DFT results

According to GGA-PBEsol, Al2GaP3 (I-4m2) ((001)-plane biaxial strain: -2%) (remark: without LO-TO splitting) has a highest-frequency Γ mode without LO–TO splitting of 464 1/cm.

At the PET-MAD-S 1.6 (machine-learned potential) level, PbSn4Te5 (C2/m) (remark: without LO-TO splitting) shows a highest-frequency Γ mode without LO–TO splitting of 109 1/cm.

At the r2SCAN meta-GGA level, Zn5CdS4Se2 (P3m1) (at 2 GPa) (remark: without LO-TO splitting) shows a highest-frequency Γ mode without LO–TO splitting of 353 1/cm.

According to rVV10, SnAcMgBr (R-3m) (remark: without LO-TO splitting) has a highest-frequency Γ mode without LO–TO splitting of 227 1/cm.

At the HSE06 hybrid DFT level, Ir7Ti (Fm-3m) ((001)-plane biaxial strain: -1%) (remark: without LO-TO splitting) shows a highest-frequency Γ mode without LO–TO splitting of 226 1/cm.

At the GGA-PBEsol level, zinc monoxide (ZnO) ((10-10)-plane biaxial strain: -1.2%) (remark: without LO-TO splitting) shows a highest-frequency Γ mode without LO–TO splitting of 535 1/cm. In experiments on ZnO (P63mc), the highest zone-centre phonon is 552 cm⁻¹ (the silent B1 mode, at 10 K, by inelastic neutron scattering, on a single crystal).

According to GGA-PBEsol, CdCa2O3 (P-3m1) (remark: without LO-TO splitting) has a highest-frequency Γ mode without LO–TO splitting of 490 1/cm.

At the BLYP level, LiTiRhPb (F-43m) (remark: without LO-TO splitting) shows a highest-frequency Γ mode without LO–TO splitting of 334 1/cm.

According to PET-OMat-S (machine-learned potential), Co2NiGe2 (P3m1) (remark: without LO-TO splitting) has a highest-frequency Γ mode without LO–TO splitting of 337 1/cm.

At the r2SCAN meta-GGA level, CoMnEuP2 (I-4m2) (remark: doubtful: it relaxed to a cell whose proportions differ from the given one's by over 8%; without LO-TO splitting) shows a highest-frequency Γ mode without LO–TO splitting of 368 1/cm.

At the GGA-PBEsol level, Mo3Cr (Pm-3n) (remark: without LO-TO splitting) shows a highest-frequency Γ mode without LO–TO splitting of 323 1/cm.

According to GGA-PBEsol, YCdCsF6 (P312) (remark: without LO-TO splitting) has a highest-frequency Γ mode without LO–TO splitting of 445 1/cm.

According to GGA-PBEsol, In4Sb3Bi (Amm2) (remark: without LO-TO splitting) has a highest-frequency Γ mode without LO–TO splitting of 169 1/cm.

At the r2SCAN meta-GGA level, AgLi3Ba4As4 (Imm2) (at the lattice parameters of Ba4Li3AgP4) (remark: without LO-TO splitting) shows a highest-frequency Γ mode without LO–TO splitting of 398 1/cm.

At the PET-MAD-S 1.6 (machine-learned potential) level, GaInAg2Se2Te2 (C2) (remark: without LO-TO splitting) shows a highest-frequency Γ mode without LO–TO splitting of 218 1/cm.

According to PET-OMat-S (machine-learned potential), PbLiNO (R3m) (remark: without LO-TO splitting) has a highest-frequency Γ mode without LO–TO splitting of 534 1/cm.

At the HSE06 hybrid DFT level, AgCu3Ba2O4 (C2/m) (at 3 GPa) (remark: without LO-TO splitting) shows a highest-frequency Γ mode without LO–TO splitting of 631 1/cm.

According to GGA-PBEsol, Mo6Ta (R-3m) ((0001)-plane biaxial strain: -1%) (remark: without LO-TO splitting) has a highest-frequency Γ mode without LO–TO splitting of 238 1/cm.

According to GGA-PBEsol, RhV8 (I4/mmm) (remark: without LO-TO splitting) has a highest-frequency Γ mode without LO–TO splitting of 330 1/cm.

At the DFT-LDA level, SnAlRe (I4mm) (remark: without LO-TO splitting) shows a highest-frequency Γ mode without LO–TO splitting of 364 1/cm.

At the GGA-PBEsol level, Co3Ni2Rh (P4/mmm) (remark: without LO-TO splitting) shows a highest-frequency Γ mode without LO–TO splitting of 273 1/cm.

According to GFN1-xTB (tight binding), GaRh7 (Fm-3m) (uniaxially strained by +2.4% along [001], zero transverse strain) (remark: without LO-TO splitting) has a highest-frequency Γ mode without LO–TO splitting of 240 1/cm.

At the PET-OMAD-S+D3(BJ) (machine-learned potential) level, AlLiCs2Cl6 (Fm-3m) ((111)-plane biaxial strain: +0.75%) (remark: without LO-TO splitting) shows a highest-frequency Γ mode without LO–TO splitting of 343 1/cm.

According to r2SCAN meta-GGA, RhZrP (F-43m) (remark: without LO-TO splitting) has a highest-frequency Γ mode without LO–TO splitting of 255 1/cm.

At the HISS level, Hf2Ge (I4/mcm) (remark: without LO-TO splitting) shows a highest-frequency Γ mode without LO–TO splitting of 254 1/cm.

According to PET-MAD-S 1.6 (machine-learned potential), Pd4SnBi (F-43m) (remark: without LO-TO splitting) has a highest-frequency Γ mode without LO–TO splitting of 278 1/cm.

According to MACE-MPA-0 (machine-learned potential), Ag6In (C2/m) (on the lattice of Ag6Al) (remark: without LO-TO splitting) has a highest-frequency Γ mode without LO–TO splitting of 152 1/cm.

According to GGA-PBEsol, CuCdAlS3 (Cm) (remark: without LO-TO splitting) has a highest-frequency Γ mode without LO–TO splitting of 462 1/cm.

According to HSE06 hybrid DFT, CsCl-type AlPd (remark: without LO-TO splitting) has a highest-frequency Γ mode without LO–TO splitting of 228 1/cm.

According to GGA-PBEsol, chromium diarsenide (CrAs2) (Pnnm) (remark: not the ground state; without LO-TO splitting) has a highest-frequency Γ mode without LO–TO splitting of 325 1/cm.

According to GGA-PBEsol, ordered BeTe0.75Se0.25 (Amm2) ((010)-plane biaxial strain: +3%, cell clamped out of plane) (remark: without LO-TO splitting) has a highest-frequency Γ mode without LO–TO splitting of 493 1/cm.

According to r2SCAN meta-GGA, SnGe5 (Imm2) ((010)-plane biaxial strain: +4.5%) (remark: without LO-TO splitting) has a highest-frequency Γ mode without LO–TO splitting of 263 1/cm.